{"compound": "D019 AlTi3", "method": "HSE", "cell volume per atom [Å³/atom]": 16.4, "measured": "volume = 16.72 Å³/atom (300 K, diffraction)"}
{"compound": "CoMo4Nb", "space_group": "F-43m, No. 216", "method": "HSE", "remark": "not the ground state; doubtful", "cell volume per atom [Å³/atom]": 16.4}